C23H19N3S2 (C2): theory against experiment

Volume: calculated: r²SCAN+rVV10 9.76 Å³/atom | measured: 10.17 Å³/atom (173 K, diffraction)